## rutile SnO2 in P42/mnm, +1.5% biaxial strain in the (100) plane
DFT-PBEsol results
remark: without LO-TO splitting
top optical phonon: 721 cm-1
measured: unstrained SnO2 (P42/mnm): highest zone-centre phonon = 781 cm⁻¹ (Raman)

## Au3Cs3P2 in R-3m, #166
PET-OMat-S (machine-learned potential) results
remark: without LO-TO splitting
top optical phonon: 296 cm-1

## tetragonal WCaO4, sheared by +2.25% between the [110] and [001] axes
PET-MAD-S 1.6 (machine-learned potential) results
remark: without LO-TO splitting
top optical phonon: 934 cm-1
measured: unstrained WCaO4 (scheelite, I41/a): highest zone-centre phonon = 912 cm⁻¹ (quoted from earlier observation)

## CoMn in Pmma, #51, at a pressure of 8 GPa
SOGGA results
remark: without LO-TO splitting
top optical phonon: 349 cm-1

## ZrGe in Cmcm
DFT-PBEsol results
remark: without LO-TO splitting
top optical phonon: 254 cm-1

## TaPO5 in P4/nmm, #129, at a pressure of 10 GPa
DFT (r2SCAN) results
remark: without LO-TO splitting
top optical phonon: 1241 cm-1

## NbOs3 in Pm-3m
hybrid DFT (HSE06) results
remark: without LO-TO splitting
top optical phonon: 191 cm-1

## PtPdH6 in R-3, #148, (10-10) in-plane biaxial strain of -1.6%
DFT-PBEsol results
remark: without LO-TO splitting
top optical phonon: 1978 cm-1

## MgAgLa2 in Amm2, #38, constrained to the Sr2AgMg lattice
DFT-PBEsol results
remark: without LO-TO splitting
top optical phonon: 181 cm-1

## SnZrHfS6 in P312, #149, constrained to the HfZrSnSe6 lattice
r²SCAN+D3(BJ) results
remark: without LO-TO splitting
top optical phonon: 307 cm-1

## W2CdBaO8 in I-4m2, #119
PET-OMAD-S (machine-learned potential) results
remark: without LO-TO splitting
top optical phonon: 976 cm-1

## WCaO3 in R-3c, #167
DFT-PBEsol results
remark: without LO-TO splitting
top optical phonon: 701 cm-1

## GaZn2Ti3 in P4/mmm, #123, (001) in-plane biaxial strain of +1.5%
PET-OMat-S (machine-learned potential) results
remark: without LO-TO splitting
top optical phonon: 248 cm-1

## W3TaCN3 in P3m1, #156
DFT-PBEsol results
remark: without LO-TO splitting
top optical phonon: 793 cm-1

## In2Te2BrI in Cm
PET-OMat-S+D3(BJ) (machine-learned potential) results
remark: without LO-TO splitting
top optical phonon: 220 cm-1

## Mo4S3SeTe4 in P3m1, #156, +1.6% biaxial (0001) strain at constant perpendicular cell length
r²SCAN+rVV10 results
remark: without LO-TO splitting
top optical phonon: 421 cm-1